Computed values

SCAN predicts that the (001) surface of KI [Fm-3m] (17.5 Å film) has a calculated Eg^dir of 4.686 eV. Experiment gives bulk KI (rocksalt, Fm-3m) a band gap of 6.2 eV.

DFT (PBEsol) predicts that V_Se (q = 0) in pyrite PdSe2 (supercell of 24 atoms) has a density of states within about 0.4 eV of the Fermi energy of 0.589 states/eV per atom.

PBE+D3(BJ) gives P substituting for Se (site 1 of 3) in HfPtSSe3 [P3m1] (1 in 12) a density of states within about 0.4 eV of the Fermi energy of 0.230 states/eV per atom.

PBE+D3 predicts that AgO4I(100) [I-42m, tetragonal] (13.0 Å thin film) has an EA of 6.21 eV.

DFT (PBE) gives Li substituting for Na in NaCuO2 [C2/m] (1 in 12) a ΔE_sub of -0.19 eV.

DFT-LDA predicts that Mo2WTa2(010) [Fmmm, orthorhombic] (4.6 Å thin film) (remark: doubtful: it includes the strain energy of another functional's geometry) has a γ_surf of 3.24 J m⁻².

PBE0@PBE predicts that a 2D slab of HfS3 [P21/m, monoclinic] (thickness of 2 layers) has an EA of 4.09 eV.

DFT (PBEsol) gives Bi_V in a sheet of VS2 (sublattice concentration 1/12) a work function φ of 5.59 eV.

DFT-LDA predicts that a 2D slab of BiSbSeTe2 [C2/m, monoclinic] (thickness of 2 layers) has a valence band maximum below the vacuum level of 5.15 eV.

PET-OMat-S (machine-learned potential) gives V_W (q = 0) (site 1 of 2) in CrMoW2N4 [P3m1, trigonal] (32-atom supercell, referenced to the pure elements) a formation enthalpy of 0.43 eV.

HSE06@PBE gives Cd_Zn (q = 0) in SnZnCdO4 [Imma, orthorhombic] (supercell of 28 atoms) a calculated max. energy gap near EF of 2.114 eV and a calculated HOMO-LUMO energy gap ΔEHL of 2.114 eV.

DFT (PBEsol) predicts that CdZn2Mg3Te6 [Cm, monoclinic] has a mean atomic volume of 31.6 Å³ per atom.

DFT (PBE) gives Hg2CdZnS3Se [Pmm2, orthorhombic] a mean atomic volume of 25.7 Å³ per atom.

r2SCAN meta-GGA predicts that NiAs-type BiNi(11-20) (10.3 Å thin film) has a γ_surf of 0.82 J m⁻².

DFT (PBE) gives the (010) surface of Si2N2O [Cmc21] (11.1 Å film) a valence band maximum below the vacuum level of 6.59 eV.

r2SCAN meta-GGA predicts that K3NaTe2O6 [P-3] has a direction-averaged hole mass mh (harmonic mean) of 2.098 mₑ and a mixing enthalpy with respect to P-3 K2TeO3 and P-3 Na2TeO3 of 10.57 meV/atom.

DFT (PBE) gives N_O (site 1 of 8) in Cr3MoO8 [Pm, monoclinic] (12.5% N substitution) a unit-cell parameter a of 4.880 Å, a b-axis length of 2.905 Å, a cell parameter along the c axis of 9.538 Å, a mean dopant–neighbour distance over the 3 closest atoms of 1.891 Å and a volume change per atom of 0.726 %.

r2SCAN meta-GGA gives B20 FeSi(001) (11.1 Å thin film) (remark: doubtful) a work function φ of 4.61 eV.

DFT (PBE) predicts that α-quartz GeO2(0001) (7.6 Å thin film) has a calculated bandgap of 2.85 eV. Experimentally, bulk GeO2 (hexagonal, quartz type, P3121) has a band gap of 6.6 eV.

PBE+D3(BJ) gives GaInSe2 [P-6m2, hexagonal] a unit-cell parameter a of 3.897 Å and a cell parameter along the c axis of 16.36 Å.

DFT (PBEsol) predicts that a (110) film of CoAl (about 8 Å thick, with Pt for the outermost Al) has a density of states within about 0.2 eV of the Fermi energy of 1.297 states/eV per atom, a DOS spin polarization near EF of -64.39 % and a highest spin moment of any atom of 1.747 Bohr magnetons.

PET-OMat-S (machine-learned potential) predicts that ZnSnSSe [P3m1, trigonal] has a mean atomic volume of 29.3 Å³ per atom.

DFT (PBEsol) gives BiMn(11-20) [P63/mmc, hexagonal] (6.2 Å thin film) a calculated bandgap of 0.00 eV. When bulk BiMn (low-temperature phase, NiAs type, P63/mmc) is measured, the band gap is 0 eV (metallic, no gap).

r2SCAN meta-GGA gives chalcopyrite GaCuS2(110) [I-42d, tetragonal] (3.8 Å thin film) an average nearest-neighbor distance of 2.213 Å, an extent of the slab's atomic coordinates along the surface normal of 2.649 Å and a shortest interatomic distance of 2.202 Å.